WRuRhAl [#99] by GGA-PBEsol => density of states N(E) averaged over approximately EF ± 0.2 eV 0.592 states/eV per atom, Fermi-surface average of vF 5.307 10⁵ m/s, VRH shear modulus G 133.2 GPa, Young's modulus (Voigt–Reuss–Hill average) 341.9 GPa, elastic constant C11 473.8 GPa, elastic constant C12 111.2 GPa
ordered ScZn0.5Cd0.5 [#225] by r²SCAN => density of states N(E) averaged over approximately EF ± 0.4 eV 0.788 states/eV per atom
LiPt5 [#191] by PET-OMAD-S (machine-learned potential) (remark: without LO-TO splitting) => highest phonon wavenumber at q = 0 (without LO–TO splitting) 262 cm^-1
TaC [#189] by MACE-MPA-0 (machine-learned potential) => average volume per atom 12 Å^3/atom [experiment: TaC (Fm-3m): volume 11.04 Å³/atom (diffraction)]
NaCl-type LuS by r²SCAN => B0 111 GPa
half-Heusler LiZnAs [#216] by HSE06+D3(BJ) => calculated bandgap energy 1.6 eV [experiment: band gap 1.51 eV (300 K, optical absorption edge)]
tetragonal rutile SnO2, (001) biaxial strain, ε = -0.5% by GGA-PBE => mh* (harmonic average over directions) 1.478 m0
LaPd2Ga2 [#139] by r²SCAN => density of states N(E) averaged over approximately EF ± 0.2 eV 0.749 states/eV per atom